Computed values

Task: estimate the DFT-PBEsol result for La2AgIn3 [P3m1, no. 156] (under 4.5 GPa pressure).
Answer: volume 24.9 Å^3/atom

Q: What does mBEEF give for CdRh2Al [Fm-3m, no. 225]?
A: The volume is 14.6 Å^3/atom.

Q: What does DFT-PBEsol give for SiC (silicon carbide) [P42/mnm, no. 136]?
A: The volume is 10.9 Å^3/atom.
In the lab, SiC (R3m) shows a volume of 10.33 Å³/atom (diffraction).

Task: estimate the MACE-MPA-0 (machine-learned potential) result for OII-hafnium oxide.
Answer: volume 10.1 Å^3/atom
Measurements on HfO2 (P21/c) find a volume of 11.53 Å³/atom (diffraction).

Task: estimate the DFT-r2SCAN result for AlSbO4 [P2/c].
Answer: volume 10.0 Å^3/atom

Task: estimate the DFT-r2SCAN result for chalcopyrite copper aluminum ditelluride (-1.6% biaxial strain parallel to (001)).
Answer: volume 27.0 Å^3/atom

Q: What does DFT-PBEsol give for RbKBr2F2 [Cmcm] (-1.5% biaxial strain in the (100) plane)?
A: The volume is 24.5 Å^3/atom.

Q: What does SevenNet-l3i5 (machine-learned potential) give for CrB-type nickel monoboride?
A: The volume is 8.0 Å^3/atom.
When NiB (Cmcm) is measured, the volume is 8.02 Å³/atom (diffraction).

Task: estimate the TM result for TaNb2Cr2Mo [Cmmm, no. 65] (+1.2% biaxial strain parallel to (010)).
Answer: volume 15.5 Å^3/atom

Task: estimate the HSEsol result for In4BAs2PSb2 [Cm, no. 8].
Answer: volume 25.9 Å^3/atom

Task: estimate the HSE06+D3(BJ) result for Hf2ZrSnSe8 [P3m1].
Answer: volume 24.0 Å^3/atom

Task: estimate the DFT-PBEsol result for Sc2GaAlN4 [I-4, no. 82] (+0.8% biaxial strain parallel to (001)).
Answer: volume 12.5 Å^3/atom

Q: What does DFT (LDA) give for rutile magnesium fluoride?
A: The volume is 10.7 Å^3/atom.
As measured, it has a volume of 10.88 Å³/atom (diffraction).

Q: What does SOGGA11 give for ordered Ge0.5Si0.5C [R3m, no. 160] (uniaxially strained by +1% along [0001])?
A: The volume is 11.6 Å^3/atom.

Task: estimate the r²SCAN+D3(BJ)-ATM result for CdZn2In2O6 [R3m, no. 160] (-3% biaxial strain parallel to (11-20)).
Answer: volume 13.0 Å^3/atom

Task: estimate the DFT (LDA) result for ScRhGa5 [P4/mmm, no. 123].
Answer: volume 16.0 Å^3/atom

Task: estimate the DFT-PBEsol result for Cs2ZrCl6 (cesium zirconium chloride) [P-3m1, no. 164] (uniaxially strained by +1.5% along [1-100]).
Answer: volume 30.4 Å^3/atom
When unstrained Cs2ZrCl6 (Fm-3m) is measured, the volume is 31.50 Å³/atom (diffraction).

Q: What does GFN1-xTB (tight binding) give for β-Sn [I41/amd]?
A: The volume is 22.2 Å^3/atom.
Experiment gives Sn (I41/amd) a volume of 27.06 Å³/atom (298 K, diffraction).

Task: estimate the HSEsol result for ordered YSi0.5Ge0.5 [Amm2, no. 38].
Answer: volume 21.5 Å^3/atom

Q: What does DFT-HSE06 give for CaPbHf2O6 [Imm2, no. 44]?
A: The volume is 13.4 Å^3/atom.

Q: What does EAM (force field) give for Ag2AuCu5 [Cmmm, no. 65] (remark: doubtful: it relaxed to a cell whose proportions differ from the given one's by over 8%)?
A: The volume is 14.1 Å^3/atom.

Q: What does DFT-HSE06 give for Lu2ZnC [P63/mmc, no. 194] (remark: doubtful: it relaxed to a cell whose proportions differ from the given one's by over 8%)?
A: The volume is 20.3 Å^3/atom.

Task: estimate the DFT-PBEsol result for Zn2Cd3SSe4 [Imm2] (-0.75% biaxial strain in the (001) plane).
Answer: volume 24.9 Å^3/atom

Task: estimate the DFT-HSE06 result for 2H-gallium arsenide (+3% biaxial strain parallel to (11-20)).
Answer: volume 24.0 Å^3/atom
Experiment gives unstrained GaAs (F-43m) a volume of 22.59 Å³/atom (diffraction).